## hexagonal WSe₃ in No. 191
PET-MAD-S 1.6 (machine-learned potential) results
C44: 6.49 GPa

## tetragonal Pt₂NI in No. 115
PBEsol results
C44: -2.23 GPa

## rhombohedral RbZn₂BO₃H₂ in No. 155
SevenNet-0 (machine-learned potential) results
remark: doubtful: it relaxed to a cell whose proportions differ from the given one's by over 8%
C44: 7.78 GPa
ν_H: 0.223
longitudinal acoustic velocity (polycrystalline average): 3.954 km/s
v_t (polycrystal): 2.362 km/s
Θ_D (elastic): 300.4 K

## tetragonal RuCuAl₂ in No. 123
SevenNet-0 (machine-learned potential) results
C44: 35.69 GPa
ν_H: 0.418
longitudinal acoustic velocity (polycrystalline average): 5.504 km/s
v_t (polycrystal): 2.070 km/s
Θ_D (elastic): 296.3 K

## NbC in F-43m
PBEsol results
C44: 73.62 GPa

## scheelite-type YAsO₄
PET-OMAD-S (machine-learned potential) results
C44: 57.65 GPa
ν_H: 0.315
longitudinal acoustic velocity (polycrystalline average): 6.594 km/s
v_t (polycrystal): 3.426 km/s
Θ_D (elastic): 503.3 K

## rhombohedral MgTl₂N₂ in No. 166
MACE-MPA-0 (machine-learned potential) results
C44: 18.07 GPa
ν_H: 0.331
longitudinal acoustic velocity (polycrystalline average): 3.630 km/s
v_t (polycrystal): 1.823 km/s
Θ_D (elastic): 241.1 K

## tetragonal CoCu₃AgCd₃ in No. 99
PET-OMat-S (machine-learned potential) results
remark: not the ground state
C44: 47.19 GPa

## tetragonal TiMoRh₃Co₃ in No. 99
PET-OMat-S (machine-learned potential) results
C44: 161.9 GPa
ν_H: 0.258
longitudinal acoustic velocity (polycrystalline average): 6.202 km/s
v_t (polycrystal): 3.540 km/s
Θ_D (elastic): 499.0 K

## trigonal Ga₂PAs in No. 156
GFN1-xTB (tight binding) results
C44: 28.91 GPa
ν_H: 0.280
Vickers hardness (empirical model): 4.894 GPa
longitudinal acoustic velocity (polycrystalline average): 4.915 km/s
v_t (polycrystal): 2.719 km/s
Θ_D (elastic): 316.1 K

## tetragonal HfTi₂MoN₄ in No. 123
MACE-MPA-0 (machine-learned potential) results
C44: 60.63 GPa

## trigonal TiNb₂N₃ in No. 164
PET-OMAD-S (machine-learned potential) results
C44: 188.7 GPa
ν_H: 0.297
longitudinal acoustic velocity (polycrystalline average): 7.883 km/s
v_t (polycrystal): 4.238 km/s
Θ_D (elastic): 651.6 K

## tetragonal BeSeO₄ in No. 82
MACE-MPA-0 (machine-learned potential) results
C44: 34.58 GPa
ν_H: 0.165
longitudinal acoustic velocity (polycrystalline average): 4.837 km/s
v_t (polycrystal): 3.065 km/s
Θ_D (elastic): 420.2 K

## Ba2ZrSnO6 in P4/mmm
SevenNet-l3i5+D3(BJ) (machine-learned potential) results
C44: 85.82 GPa

## O3-KCrS₂
PBEsol results
C44: 36.89 GPa
largest single-site spin moment (m_max): 2.706 μ_B
ν_H: 0.248
longitudinal acoustic velocity (polycrystalline average): 5.834 km/s
v_t (polycrystal): 3.376 km/s
Θ_D (elastic): 413.6 K
measured: ordered moment 3.04 μB (powder, for Cr, neutron diffraction)

## hexagonal RbAlSiO₄ in No. 173
SevenNet-l3i5 (machine-learned potential) results
C44: 33.99 GPa
ν_H: 0.237
longitudinal acoustic velocity (polycrystalline average): 6.074 km/s
v_t (polycrystal): 3.566 km/s
Θ_D (elastic): 470.3 K

## Sc3GaAl4O12 in R3
SevenNet-l3i5 (machine-learned potential) results
C44: 94.70 GPa
ν_H: 0.283
longitudinal acoustic velocity (polycrystalline average): 8.727 km/s
v_t (polycrystal): 4.798 km/s
Θ_D (elastic): 741.5 K

## trigonal Al₂MoO₆ in No. 162
PET-OMat-S (machine-learned potential) results
C44: 198.8 GPa
ν_H: 0.216
longitudinal acoustic velocity (polycrystalline average): 9.613 km/s
v_t (polycrystal): 5.786 km/s
Θ_D (elastic): 898.0 K

## tetragonal NaSr₂SiI in No. 99
vdW-DF-C09 results
C44: 2.61 GPa
ν_H: 0.323

## TaRu3 in Pm-3m
PBE results
C44: 172.4 GPa
ν_H: 0.297
longitudinal acoustic velocity (polycrystalline average): 5.766 km/s
v_t (polycrystal): 3.098 km/s
Θ_D (elastic): 419.5 K

## rhombohedral ScLuO₃ in No. 167
PBEsol results
C44: 55.96 GPa

## tetragonal Ba₂ZrTiO₆ in No. 123
rigid-ion Morse (force field) results
C44: 101.2 GPa

## CsReS4 in I41/amd
MACE-MPA-0+D3(BJ) (machine-learned potential) results
C44: 9.46 GPa
ν_H: 0.315
longitudinal acoustic velocity (polycrystalline average): 2.814 km/s
v_t (polycrystal): 1.462 km/s
Θ_D (elastic): 153.5 K

## anti-Ruddlesden-Popper Ba₄Bi₂O
PET-OMat-S+D3(BJ) (machine-learned potential) results
C44: 15.91 GPa